Simulation summary

DFT (r2SCAN) run on tetragonal cobalt boride (Co2B) in I4/mcm, tetragonal finished: volume = 8.6 Å³/atom; vs observed: volume 8.85 Å³/atom (diffraction)
r2SCAN+rVV10 run on tetragonal ordered Mg0.5Zn0.5O in I41/amd, tetragonal finished: volume = 9.4 Å³/atom
vdW-DF-cx run on rhombohedral potassium strontium telluride (K2Sr2Te3) in R-3m, rhombohedral finished: volume = 37.0 Å³/atom
DFT (r2SCAN) run on tetragonal nickel iridium boride (Ni4IrB3) in I4/mcm, tetragonal finished: volume = 9.1 Å³/atom
DFT (r2SCAN) run on Cd4Se3S in I-42m finished: volume = 27.9 Å³/atom
DFT (r2SCAN) run on orthorhombic intermetallic Mn2Pt5Ga in Pbam, orthorhombic finished: volume = 14.8 Å³/atom
HSEsol run on tetragonal magnesium mercury tin telluride (Mg11Hg4SnTe16) in P-4m2, tetragonal finished: volume = 33.9 Å³/atom
DFT (r2SCAN) run on orthorhombic copper zinc oxide (CuZn2O3) in Imm2, orthorhombic finished: volume = 11.2 Å³/atom
DFT (r2SCAN) run on tetragonal Cd2SnSiP4 in I-4, tetragonal finished: volume = 23.3 Å³/atom
r2SCAN+rVV10 run on tetragonal cesium palladium aluminum germanide (CsPd2AlGe) in P4/nmm, tetragonal finished: volume = 25.0 Å³/atom
DFT (r2SCAN) run on orthorhombic strontium lanthanum gallium oxide (SrLa2Ga2O7) in Ama2, orthorhombic finished: volume = 12.7 Å³/atom
DFT (r2SCAN) run on rhombohedral intermetallic Sc6Pd7Al16 in R3m, rhombohedral finished: volume = 16.6 Å³/atom